DFT results

| crystal | symmetry | case | method | remark | highest optical phonon frequency at Γ [1/cm] | experimental value |
|---|---|---|---|---|---|---|
| MgZn3S4 | P3m1 | -1.5% biaxial strain in the (0001) plane | PET-OMat-S (machine-learned potential) | without LO-TO splitting | 390 | - |
| L12 Pd3Au | Pm-3m | -2% biaxial strain in the (110) plane | DFT (PBE) | without LO-TO splitting | 203 | - |
| α-zirconium | P63/mmc, #194 | biaxial ε_∥ = -2.4%, (0001) plane | DFT (PBEsol) | without LO-TO splitting | 174 | - |
| trigonal NbWTa4C6 | P3m1, #156 | - | PET-OMAD-S (machine-learned potential) | without LO-TO splitting | 704 | - |
| rhombohedral Al3VO6 | R3, #146 | - | PET-OMat-S+D3(BJ) (machine-learned potential) | without LO-TO splitting | 714 | - |
| Zn3S2Se | P3m1 | +3.6% biaxial strain in the (0001) plane | DFT (PBEsol) | without LO-TO splitting | 324 | - |
| cubic boron nitride | F-43m, #216 | biaxial ε_∥ = -2%, (001) plane | CHGNet 0.3.0 (machine-learned potential) | without LO-TO splitting | 825 | unstrained BN (zinc blende (cubic), F-43m): highest zone-centre phonon 1056 cm⁻¹ (Raman scattering) |
| tetragonal ZnMgO2 | P-4m2, #115 | applied [100]–[001] shear of +5.4% | DFT-LDA | without LO-TO splitting | 561 | - |
| Sn3N4 | I-43d | - | DFT (PBEsol) | without LO-TO splitting | 700 | - |
| tetragonal GeSnO4 | P-421m, #113 | - | DFT (PBEsol) | without LO-TO splitting | 782 | - |
| HfPd | Cmcm | on the lattice of HfAl | PET-OMAD-S (machine-learned potential) | without LO-TO splitting | 178 | - |
| trigonal InBiAu2O4 | P-3m1, #164 | - | MACE-MPA-0 (machine-learned potential) | without LO-TO splitting | 545 | - |
| gallium phosphide | - | - | DFT (PBE) | without LO-TO splitting | 351 | highest zone-centre phonon 366 cm⁻¹ (300 K, infrared reflectivity) |
| α-tin | - | - | DFT (PBE) | without LO-TO splitting | 174 | Sn (diamond cubic (alpha-Sn), Fd-3m): highest zone-centre phonon 198 cm⁻¹ (film, 300 K, Raman spectroscopy) |
| PdO | P42/mmc | on the lattice of NiO | SevenNet-0 (machine-learned potential) | without LO-TO splitting | 662 | - |
| antifluorite dicalcium germanide | - | - | DFT (PBE) | without LO-TO splitting | 185 | - |
| chalcopyrite silver aluminum selenide | - | - | DFT (PBE) | without LO-TO splitting | 343 | - |
| B20 CoGe | P213 | at 10 GPa | DFT (PBE) | without LO-TO splitting | 310 | - |
| trigonal rubidium hexafluorohafnate | P-3m1, #164 | - | DFT (PBE) | without LO-TO splitting | 570 | - |
| tetragonal SnTiPb2O6 | P4/mmm, #123 | - | DFT (PBE) | without LO-TO splitting | 697 | - |
| rutile hafnium oxide | - | +3% biaxial strain parallel to (001), zero out-of-plane strain | DFT-LDA | without LO-TO splitting | 748 | unstrained HfO2 (P21/c): highest zone-centre phonon 773 cm⁻¹ (Raman scattering) |
| tetragonal SnTiCaBaO6 | I-4, #82 | - | SevenNet-0 (machine-learned potential) | without LO-TO splitting | 747 | - |
| tetragonal ZrHfC2 | P4/mmm, #123 | -4.5% strain along [100], no Poisson relaxation | DFT (PBE) | without LO-TO splitting | 561 | - |
| cubic KCsO | F-43m, #216 | biaxial ε_∥ = -0.8%, (111) plane | DFT-LDA | without LO-TO splitting | 195 | - |